Computed values

In the lab, Li2ZnI4 (Pnma) shows a volume of 31.79 Å³/atom (diffraction). With optB88-vdW, we obtain for Li2ZnI4 (#65) a mean atomic volume of 29.6 Å³/atom.

With DFT-PBEsol, we obtain for Re3Ag (Cmmm) a mean atomic volume of 15.2 Å³/atom.

Calculations on AlBN2 (#156) (at a pressure of 5 GPa) with WC yield a mean atomic volume of 8.1 Å³/atom.

With DFT-PBEsol, we obtain for Nb3CuN (#221) a mean atomic volume of 14.5 Å³/atom.

With vdW-DF2, we obtain for AgCuAlIn3 (#24) a mean atomic volume of 25.5 Å³/atom.

Calculations on MgTi2Sn (#123) with rMS-RPBEl yield a mean atomic volume of 18.9 Å³/atom.

With DFT-HSE06, we obtain for TaRh2 (#11) a mean atomic volume of 14.9 Å³/atom.

Calculations on La2Pd2GeAs (#187) (at a pressure of 2 GPa) with DFT-PBEsol yield a mean atomic volume of 21.5 Å³/atom.

With optB88-vdW, we obtain for Al2Y (I4/mmm) a mean atomic volume of 21.3 Å³/atom.

Calculations on ZrNbCSi (#164) with DFT-PBEsol yield a mean atomic volume of 14.7 Å³/atom.

Calculations on ordered Mg0.2Cd0.4Hg0.4Se (#119) (ε_[110] = -2.4%, uniaxial) with MACE-MPA-0 (machine-learned potential) yield a mean atomic volume of 29.9 Å³/atom.

Calculations on SrYAlGa3 (#160) with DFT-r2SCAN yield a mean atomic volume of 20.9 Å³/atom.

With SCAN, we obtain for Li2SnF6 (P-31m) a mean atomic volume of 10.5 Å³/atom.

With vdW-DF3-opt1, we obtain for Li7O2I3 (I4/mmm) a mean atomic volume of 16.3 Å³/atom.

In the lab, unstrained MgAl2O4 (Fd-3m) shows a volume of 9.87 Å³/atom (diffraction). With DFT-PBEsol, we obtain for MgAl2O4 spinel (#227) (ε_[111] = +2.4%, uniaxial) a mean atomic volume of 9.7 Å³/atom.

With DFT-PBEsol, we obtain for Rb2SF4Br2 (#139) a mean atomic volume of 24.5 Å³/atom.

With GAM, we obtain for Ca4MgTe5 (#166) a mean atomic volume of 33.0 Å³/atom.

Experiment gives GaP (F-43m) a volume of 20.24 Å³/atom (diffraction). Calculations on GaP with AFQMC yield a mean atomic volume of 20.1 Å³/atom.

When CsS (Immm) is measured, the volume is 43.97 Å³/atom (diffraction). With DFT (LDA), we obtain for CsS (P-6m2) a mean atomic volume of 34.6 Å³/atom.

Calculations on Y3AlN (#221) (-1.6% equibiaxial strain in (111)) with BLYP yield a mean atomic volume of 22.2 Å³/atom.

In experiments on CaTiO3 (Pnma), the volume is 11.18 Å³/atom (diffraction). Calculations on cubic CaTiO3 (Pm-3m) with AFQMC yield a mean atomic volume of 11.4 Å³/atom.

With r2SCAN+D4, we obtain for ordered BaS0.25Se0.75 (#166) a mean atomic volume of 35.5 Å³/atom.

Calculations on ZrAuIn2 (#123) with PET-OMat-S (machine-learned potential) yield a mean atomic volume of 21.0 Å³/atom.

Calculations on TaTiW2 (Fm-3m) with SevenNet-0 (machine-learned potential) yield a mean atomic volume of 16.5 Å³/atom.

Calculations on TaW2Mo2 (#139) with r2SCAN+SOC yield a mean atomic volume of 16.2 Å³/atom.

Calculations on As2SSe2 (R-3m) with DFT (LDA) yield a mean atomic volume of 21.4 Å³/atom.

Calculations on Sr2SiS4 (#11) with DFT-r2SCAN yield a mean atomic volume of 24.6 Å³/atom.

As measured, unstrained WIr (Pmma) has a volume of 14.78 Å³/atom (diffraction). With PET-OMat-S (machine-learned potential), we obtain for B19 WIr (-0.8% equibiaxial strain in (001)) a mean atomic volume of 15.0 Å³/atom.

With optB88-vdW, we obtain for AsSeCl (#12) (at a pressure of 4 GPa) a mean atomic volume of 22.5 Å³/atom.

Calculations on ordered Al0.5Ga0.5N (#156) ((2,2) superlattice) with DFT-r2SCAN yield a mean atomic volume of 10.9 Å³/atom.

Experimentally, SrMg4 (P63/mmc) has a volume of 30.15 Å³/atom (diffraction). Calculations on SrMg4 (#87) with r2SCAN+rVV10 yield a mean atomic volume of 27.8 Å³/atom.

In the lab, MoNi4 (I4/m) shows a volume of 11.66 Å³/atom (diffraction). Calculations on MoNi4 (I4/m) with DFT (LDA) yield a mean atomic volume of 10.9 Å³/atom.